Simulation summary

According to r2SCAN+D4, the (01-13) surface of CdI (space group P-3m1) has a surface energy γ of 0.2 J m-2.

According to PBE, Na₂SiTeO₆ (space group #2) has an E_form of -1.8 eV/atom.

According to r2SCAN, K2NiF4-type CdCs₂Cl₄ has an E_ST(h⁺) of 0.87 eV and a hole polaron level depth (ε_pol − E_VBM) of 2.62 eV.

According to PBE, a (210) slab of AuBa (space group #225) has a surface energy γ of 0.4 J m-2.

According to HSE06, CdAg₂SiS₄ (space group #121) has a theoretical bandgap energy of 2.1 eV. As measured, CdAg2SiS4 (Pmn21) has a band gap of 2.56 eV (powder, diffuse reflectance).

At the HSE06 level, HoOCl (space group P4/nmm) (remark: 4f levels left out) shows a theoretical E_g (direct) of 6.55 eV.

At the r2SCAN+rVV10 level, CsTl3Cl4 (space group Im-3m) shows a V/N of 29 Å^3/atom.

At the r2SCAN+rVV10 level, a (210) slab of RhThSb (space group #216) (remark: may be polar) shows a surface energy γ of 1.5 J m-2.